AgReO4 (Cmcm) by r2SCAN => average volume per atom 16.9 Å3/atom [experiment: AgReO4 (I41/a): volume = 14.18 Å³/atom (297 K, diffraction)]
TlIn(CN2)2 (R-3m) by r2SCAN+rVV10 => average volume per atom 14.6 Å3/atom
InN4Y3 (Pm-3m) by r2SCAN => average volume per atom 14.2 Å3/atom
CaNaOs4P4 (P4/mmm) by r2SCAN+rVV10 => average volume per atom 15.8 Å3/atom
La3Pt2Sn3 (Cmcm) by PBE => average volume per atom 26.5 Å3/atom
Mg2TiO4 (Imma) by r2SCAN => average volume per atom 10.7 Å3/atom
AuPS4 (C2/c) by r2SCAN+rVV10 => average volume per atom 25.6 Å3/atom [experiment: AuPS4 (P-1): volume = 26.50 Å³/atom (diffraction)]
O2Si (I-4m2) by PBE => average volume per atom 21.4 Å3/atom [experiment: O2Si (P3221): volume = 12.57 Å³/atom (diffraction)]